First-principles data

With r2SCAN+rVV10, we obtain for BaTaO2 in C2/m a density of electronic states g(E) within roughly 0.2 eV on either side of the Fermi level of 0.815 states/eV per atom and a mean carrier speed at the Fermi energy of 2.873 10⁵ m/s.
With DD-RSH-CAM, we obtain for Si2CN4 in Aea2 (-0.5% axial strain in the [010] direction) a computed smallest valence-to-conduction band gap at the same k-point of 7.523 eV.
With PBEsol, we obtain for UBiTe in P4/nmm (+2% biaxial strain in the (001) plane) a lattice strain Δd/d_0 of the (001) planes of -0.939 %.
Calculations on NbMnNiAl in F-43m with PBEsol yield a softest optical mode frequency at q = 0 (negative if unstable) of 218.3 1/cm.
Calculations on β-MoSi2 in P6222 (-1.5% axial strain in the [0001] direction) with SevenNet-0 (machine-learned potential) yield an energy difference ΔE with respect to the unstrained lattice of 0.719 meV per atom and a uniaxial stress (tension positive) of -1.206 GPa.
With PBEsol, we obtain for FrKAlAgCl6 in F-43m an incompressibility of 34 GPa.
Calculations on Ti3AlN in Pm-3m (+2.4% uniaxial strain along [001]) with r²SCAN yield a density ρ of 4.386 g/cm³, an avg. NN distance r_NN of 2.219 Å, a min. N–1NN distance of 2.036 Å, a maximum first-shell bond length around nitrogen of 2.108 Å and an average transverse strain of -1.087 %.
With LDA, we obtain for Heusler MnNi2Sb in Fm-3m a density of electronic states g(E) within roughly 0.2 eV on either side of the Fermi level of 0.558 states/eV per atom, a mean carrier speed at the Fermi energy of 4.474 10⁵ m/s, a spin polarization ratio near the Fermi energy of -10.06 % and a largest local magnetic moment (spin contribution) of 3.391 μ_B.
With MACE-MPA-0 (machine-learned potential), we obtain for PbMg2S3 in P3m1 a mean atomic volume of 27.0 Å³ per atom.
Calculations on Li14MnCuO9 in P3 (ε_biax = +2% in the (0001) plane) with PBEsol yield a mean atomic volume of 9.3 Å³ per atom.
Calculations on PdNO2F6 in Cmmm with SOGGA (remark: doubtful: it includes the strain energy of another functional's geometry) yield a formation energy of -0.89 eV atom⁻¹.
Calculations on AlGaWO6 in P-31c with PBEsol yield a θ_D from elastic constants of 598.6 K.
Calculations on Heusler Co2MnGa in Fm-3m with r2SCAN-L yield a formation energy of -0.28 eV atom⁻¹. Experiment gives it a formation enthalpy of -120 kJ/mol (powder, 298 K, high-temperature direct synthesis calorimetry).
With r2SCAN+rVV10, we obtain for SrCu3O4 in Cmmm a computed E_gap of 0.46 eV.
Calculations on Ti2NbCu12 in I4/m (under an applied pressure of 5 GPa) with HSE06 yield a density of electronic states g(E) within roughly 0.4 eV on either side of the Fermi level of 0.442 states/eV per atom.
With evGW0@r2SCAN, we obtain for NiTiO3 in Pnma a computed E_gap of 3.08 eV.